First-principles data

Calculations on PtCu3 (C2/m) (-2.25% biaxial strain in the (100) plane) with PBEsol yield a DOS near EF (about ±0.2 eV) of 0.386 states/eV per atom, an average band velocity magnitude at EF of 6.401 10⁵ m/s, an elastic strain energy of 15.56 meV atom⁻¹ and an average in-plane stress (σxx + σyy)/2 (tensile > 0) of -9.105 GPa.

As measured, unstrained Co0.75Mn0.25 (alloy, Fm-3m) has an ordered moment of 0.6 μB (for Co, average moment). Calculations on rhombohedral Co3 Mn1 (R-3m, No. 166) (-1.5% (0001) biaxial strain) with PBE yield a DOS near EF (about ±0.2 eV) of 1.126 states/eV per atom, an average band velocity magnitude at EF of 2.879 10⁵ m/s, a near-EF spin polarization of -39.90 % and a maximum local spin moment of 2.689 μ_B.

With PBEsol, we obtain for rhombohedral Al4 Hg1 Ni1 (R-3m, No. 166) (-1% (0001) biaxial strain) a DOS near EF (about ±0.2 eV) of 0.313 states/eV per atom, an elastic strain energy of 1.678 meV atom⁻¹ and an average in-plane stress (σxx + σyy)/2 (tensile > 0) of -1.502 GPa.

With r2SCAN, we obtain for hexagonal Au2 Cd1 Ge1 Pt2 (P-6m2, No. 187) a DOS near EF (about ±0.2 eV) of 0.371 states/eV per atom.